- AlNiFeTi (F-43m), biaxial ε_∥ = +4.5%, (001) plane: PBEsol+DMFT largest long-lived d-shell local moment in the paramagnetic state 0.552 μ_B, max. instantaneous d moment 1.770 μ_B, quasiparticle mass renormalization 1.681
- AgCo7 (Fm-3m): DFT-PBEsol lowest optical phonon frequency at Γ (imaginary shown as negative) 91.62 cm^-1
- In7As2P5 (R3m): r²SCAN+D3(BJ)-ATM computed lowest direct bandgap 0.684 eV
- LiNbO3 (P4mm): PET-OMat-S (machine-learned potential) volume 13 Å³ per atom [experiment: LiNbO3 (R3c): volume 10.62 Å³/atom (300 K, diffraction)]